First-principles data

compound & space group & system & method & volume [Å³ per atom] & experiment \\
\hline
Pb3Lu2Te2O12 & P1 & - & PBE & 14.8 & - \\
Li$_2$TcF$_6$ & P$\bar{3}$1m, trigonal & - & r2SCAN & 10.4 & - \\
MgCoFe$_4$O$_8$ & R3m, rhombohedral & - & r2SCAN+U & 10.6 & - \\
Ba$_3$CaAs$_3$ & R3c, rhombohedral & nonmagnetic calculation & HSEsol & 31.8 & - \\
Ge$_2$AsS$_2$ & R3m, rhombohedral & - & PBE & 21.8 & - \\
Cu2GeTe3 & Cc & - & r2SCAN+rVV10 & 26.4 & - \\
Ca2AgSi3 & Fmmm & - & r2SCAN & 21.5 & volume = 21.55 Å³/atom (diffraction) \\
ε-tantalum mononitride & P6/mmm, hexagonal & - & PBE & 11.7 & volume = 11.31 Å³/atom (diffraction) \\
NdCoGa & Pnma & - & PBE & 19.0 & - \\
potassium hexafluorotantalate & Fm$\bar{3}$m, cubic & - & PBE & 24.6 & - \\
KVCl$_3$ & Pnma, orthorhombic & - & r2SCAN+U+rVV10 & 24.4 & - \\
Cs$_2$TlBiBr$_6$ & C2/m, monoclinic & - & r2SCAN & 41.8 & - \\